Computed values

Calculations on tetragonal PbTiO3 (P4mm) with DFT-PBEsol yield a lattice constant a of 3.864 Å, a density of 7.939 g/cm³ and a mean distance to the nearest neighbour of 1.992 Å. When PbTiO3 (P4mm) is measured, a = 3.904, c = 4.152 Å (tetragonal perovskite, 300 K) and the density is 7.94 g/cm³ (tetragonal, calculated from crystal structure).
Calculations on cubic Ag (#225) with DFT-PBEsol yield a lattice constant a of 4.053 Å, a density of 10.76 g/cm³, a mean distance to the nearest neighbour of 2.866 Å, a shortest distance from Ag to its first shell of neighbours of 2.866 Å and a longest distance from Ag to its first shell of neighbours of 2.866 Å. Experimentally, Ag (Fm-3m) has a = 4.085 Å (fcc) and a density of 10.5 g/cm³ (bulk).